* tetragonal Hf4PdAl in I422, no. 97: AM05 atomic volume 19.3 Å³/atom
* Ga5AlP2As4 in R3, +3.6% uniaxial strain along [1-100]: DFT-HSE06 atomic volume 22.5 Å³/atom
* trigonal germanium(IV) sulfide in P3_121, no. 152, under biaxial strain of +1.5% in the (0001) plane: optB88-vdW atomic volume 24.0 Å³/atom; vs measured: unstrained GeS2 (I-42d): volume = 22.88 Å³/atom (diffraction)
* tetragonal In2GaAsSb2 in P-4m2, no. 115, P = 6 GPa: DFT-HSE06 atomic volume 28.0 Å³/atom
* tetragonal Ti3WCN3 in P4/mmm, no. 123: DFT-PBEsol atomic volume 9.5 Å³/atom
* trigonal VSi5C6 in P3m1, no. 156: r²SCAN+D3(BJ)-ATM atomic volume 10.5 Å³/atom
* Sb2Al3N5 in I-4m2, at 3 GPa: DFT-r2SCAN atomic volume 12.7 Å³/atom
* monoclinic Cu2HgSnS2Se2 in C2, no. 5: SevenNet-l3i5 (machine-learned potential) atomic volume 23.7 Å³/atom
* CaYCuZn in F-43m: r²SCAN+rVV10 atomic volume 21.9 Å³/atom
* SrTa2O6 in P-31m: DFT-PBEsol atomic volume 14.3 Å³/atom; vs measured: SrTa2O6 (Pnma): volume = 13.12 Å³/atom (diffraction)
* ScPtCu in I4mm: DFT-r2SCAN atomic volume 15.9 Å³/atom
* orthorhombic AuC4N3 in Ima2, no. 46: r²SCAN+D3(BJ) (remark: doubtful: it relaxed to a cell whose proportions differ from the given one's by over 8%) atomic volume 14.8 Å³/atom
* tetragonal CaLa2Zn in P4/mmm, no. 123: DFT-r2SCAN atomic volume 33.9 Å³/atom
* tetragonal RuPt in P4/nmm, no. 129: DFT-PBEsol atomic volume 14.2 Å³/atom
* Sc3RuAg2 in P4/mmm, +1% uniaxial strain along [001]: DFT-HSE06 atomic volume 19.0 Å³/atom
* tetragonal Sc2PdZn in P4/mmm, no. 123: HSEsol atomic volume 17.8 Å³/atom